DFT results

Q: What does r2SCAN give for rhombohedral Hf2PdN (hafnium palladium nitride) in R-3m, rhombohedral?
A: The density ρ is 13.03 g/cm^3, the mean nearest-neighbour distance is 2.395 Å, the unit cell dimension a is 3.175 Å, the c-axis lattice parameter is 20.92 Å and the Hf-site bond length averaged over the 3 nearest neighbours is 2.239 Å.

Task: estimate the HSE06 result for Ni3InSn2 in P6/mmm (+3% biaxial strain in the (0001) plane, other dimensions held).
Answer: calculated VBM–CBM gap 0.0 eV

Q: What does SevenNet-l3i5+D3(BJ) (machine-learned potential) give for tetragonal CsRbHgO2 (cesium rubidium mercury oxide) in I4mm, tetragonal?
A: The lowest zone-centre optic mode frequency (negative when imaginary) is 50.76 cm⁻¹.

Q: What does vdW-DF3-opt1 give for cubic intermetallic Ca2CuGa in Fm-3m, cubic?
A: The lowest zone-centre optic mode frequency (negative when imaginary) is 73.20 cm⁻¹.

Q: What does r2SCAN give for monoclinic Ag2PbSiSTe3 in Cm, monoclinic?
A: The V/N is 30 Å3/atom.

Task: estimate the r2SCAN result for cubic intermetallic TiNb in Fd-3m, cubic.
Answer: DOS within ~0.2 eV of E_F 1.893 states/eV per atom and average v_F 3.332 10⁵ m/s

Task: estimate the PBEsol result for tetragonal intermetallic PtCu2In in I-4m2, tetragonal.
Answer: elastic modulus C13 145.5 GPa, elastic modulus C33 219.9 GPa, elastic modulus C44 55.33 GPa, direction-averaged ω_p 6.819 eV, free-carrier plasma energy in the ab plane 6.076 eV and intraband plasma frequency ω_p (E ∥ c) 8.103 eV

Task: estimate the r2SCAN result for LiZrIrNi in F-43m.
Answer: ΔE_f -0.5 eV per atom

Q: What does r2SCAN give for cubic Ti3SiC in Pm-3m, cubic?
A: The density ρ is 4.383 g/cm^3, the mean nearest-neighbour distance is 2.227 Å, the unit cell dimension a is 4.113 Å and the Si-site bond length averaged over the 12 nearest neighbours is 2.909 Å.

Q: What does PBEsol give for tetragonal MgFeNi2C (magnesium iron nickel carbide) in P4/mmm, tetragonal?
A: The elastic modulus C13 is 92.13 GPa, the elastic modulus C33 is 444.9 GPa, the elastic modulus C44 is 99.26 GPa, the highest spin magnetic moment among all atomic sites is 0.351 Bohr magnetons, the Poisson's ratio (Voigt–Reuss–Hill average) is 0.278 and the longitudinal wave velocity of the polycrystalline aggregate is 7.126 km s⁻¹.

Task: estimate the TM result for monoclinic ScGaAl2N4 (scandium gallium aluminum nitride) in P2/m, monoclinic.
Answer: V/N 9 Å3/atom

Q: What does GFN1-xTB (tight binding) give for tetragonal Si7C in P-4m2, tetragonal (biaxially strained by +1% in the (001) plane) (remark: doubtful: so small a gap may close between the k-points)?
A: The calculated VBM–CBM gap is 0.1 eV.

Task: estimate the PET-MAD-S 1.6 (machine-learned potential) result for CsY2TlSe4 in P-6m2 (-0.5% uniaxial strain along [0001]).
Answer: strain energy per atom 0.142 meV per atom and σ_uniaxial (tensile > 0) -0.295 GPa

Q: What does PBEsol give for monoclinic Zn2Cd4SeS3Te2 in C2, monoclinic (biaxially strained by -3% in the (001) plane)?
A: The strain energy per atom is 8.711 meV per atom and the half-trace of the in-plane stress tensor (compression negative) is -1.827 GPa.

Q: What does TM give for cubic Rb2AsAgCl6 in Fm-3m, cubic?
A: The V/N is 27 Å3/atom.

Q: What does HSE06 give for tetragonal hafnium diantimonide in I4/mcm, tetragonal (remark: without LO-TO splitting)?
A: The maximum zone-center phonon frequency (no LO-TO splitting) is 206 cm⁻¹.

Q: What does r2SCAN give for hexagonal CrNiP (chromium nickel phosphide) in P-62m, hexagonal?
A: The density ρ is 6.566 g/cm^3, the mean nearest-neighbour distance is 2.308 Å, the unit cell dimension a is 5.953 Å, the c-axis lattice parameter is 3.502 Å and the Cr-site bond length averaged over the 11 nearest neighbours is 2.617 Å.

Task: estimate the DD-r2SCANH result for double perovskite TaScBa2O6.
Answer: calculated lowest direct band-gap energy E_dir 5.354 eV
Experiment gives it a band gap of 4.66 eV (powder, diffuse reflectance).

Task: estimate the r2SCAN result for orthorhombic Co4HfZrGe4 (cobalt hafnium zirconium germanide) in Cmmm, orthorhombic.
Answer: ΔE_f -0.4 eV per atom

Task: estimate the TM result for L12 TaRh3 in Pm-3m (+2.4% uniaxial strain along [001]).
Answer: V/N 15 Å3/atom
Experimentally, unstrained TaRh3 (Pm-3m) has a volume of 14.38 Å³/atom (diffraction).

Q: What does WC give for tetragonal BaMgBiF (barium magnesium bismuth fluoride) in P4/nmm, tetragonal?
A: The effective mass of electrons is 0.33 m_0.

Task: estimate the PBEsol result for tetragonal Y2TiMoO8 (yttrium titanium molybdenum oxide) in I-4, tetragonal (remark: doubtful: the cell is unstable against strain in DFT).
Answer: elastic modulus C11 246.0 GPa, elastic modulus C12 129.5 GPa, elastic modulus C13 84.54 GPa, elastic modulus C33 216.9 GPa and elastic modulus C44 29.29 GPa

Task: estimate the PBE0 result for orthorhombic Zn2HfO4 (zinc hafnium oxide) in Cmmm, orthorhombic.
Answer: lowest zone-centre optic mode frequency (negative when imaginary) 75.57 cm⁻¹

Q: What does LDA give for monoclinic AlCuSSe in Cc, monoclinic?
A: The directional harmonic mean hole mass ⟨1/m_h*⟩⁻¹ is 0.453 m_0.

Task: estimate the r2SCAN result for trigonal CaIr2O6 (calcium iridium oxide) in P-31m, trigonal (remark: doubtful).
Answer: V/N 13 Å3/atom

Q: What does WC give for tetragonal intermetallic WRu2Cu in P4/mmm, tetragonal (cell parameters taken from WPt2Cu)?
A: The DOS within ~0.2 eV of E_F is 1.267 states/eV per atom.

Q: What does rVV10 give for HgGeS in P3m1 (+1.2% biaxial strain in the (0001) plane) (remark: without LO-TO splitting)?
A: The maximum zone-center phonon frequency (no LO-TO splitting) is 332 cm⁻¹.

Q: What does PBEsol give for rhombohedral In5N2P3 in R3m, rhombohedral?
A: The elastic modulus C44 is 29.00 GPa, the Poisson's ratio (Voigt–Reuss–Hill average) is 0.323, the Vickers hardness H_V from an empirical formula is 4.873 GPa, the longitudinal wave velocity of the polycrystalline aggregate is 4.752 km s⁻¹, the transverse acoustic velocity v_T in polycrystalline form is 2.431 km s⁻¹ and the Debye temperature Θ_D from the average sound velocity is 293.3 K.

Task: estimate the PBEsol result for rhombohedral Cd3Hg2Zn2S7 (cadmium mercury zinc sulfide) in R3m, rhombohedral.
Answer: V/N 23 Å3/atom

Q: What does r2SCAN give for cubic lithium hexafluoroniobate in Fm-3m, cubic?
A: The V/N is 15 Å3/atom.

Q: What does r2SCAN0 give for chalcopyrite MgSiN2 in I-42d (at 10 GPa)?
A: The calculated lowest direct band-gap energy E_dir is 6.066 eV.
Experiment gives MgSiN2 (Pna21) a smallest direct gap of 6.35 eV (film, optical transmittance).

Q: What does PBEsol give for Ru3Al2Si in Cmmm?
A: The ΔE_f is -0.7 eV per atom.